How well do first-principles methods describe ZrNCl (R-3m)?

Highest zone-center phonon (calculated without LO-TO splitting). Experiment gives 601 cm⁻¹ (Raman scattering). Calculations give 607.8 cm⁻¹ with PBE+D3(BJ) and 625 cm⁻¹ with r2SCAN+rVV10.

Volume. Measurements give 17.29 Å³/atom (diffraction). Calculations give 19 Å³/atom with HSE06, 19.56 Å³/atom with PBE, 18.01 Å³/atom with r²SCAN, 17.51 Å³/atom with r2SCAN+D4, 17.37 Å³/atom with PET-MAD-S 1.6+D3(BJ) (machine-learned potential), 16.31 Å³/atom with PET-OMAD-S+D3(BJ) (machine-learned potential), 17.47 Å³/atom with SevenNet-0+D3(BJ) (machine-learned potential), 17.15 Å³/atom with PET-OMat-S+D3(BJ) (machine-learned potential), 16.64 Å³/atom with HSE06+D3, 17.38 Å³/atom with SevenNet-l3i5+D3(BJ) (machine-learned potential), 17.36 Å³/atom with optB88-vdW, 17.22 Å³/atom with r2SCAN+D3(BJ), 17.34 Å³/atom with vdW-DF-cx and 16.48 Å³/atom with LDA.

Lattice constant a. In the lab it is 3.605 Å (single crystal, single-crystal X-ray diffraction) and 3.604 Å (diffraction). Calculations give 3.604 Å with r2SCAN+D3(BJ) and 3.602 Å with PBE+D3(BJ).

Band gap. In the lab it is 2.5 eV and 3.0 eV. Calculations give 1.86 eV with PBE, 2.05 eV with SCAN, 2.06 eV with r²SCAN, 2.06 eV with r2SCAN+D3, 1.72 eV with optB88-vdW, 1.70 eV with LDA (VWN), 1.78 eV with revPBE, 2.95 eV with GW (G₀W₀@r2SCAN), 2.07 eV with r2SCAN+D4, 3.34 eV with QSGW with the vertex, 1.73 eV with vdW-DF-cx, 1.72 eV with PBEsol, 1.70 eV with LDA and 3.09 eV with evGW0.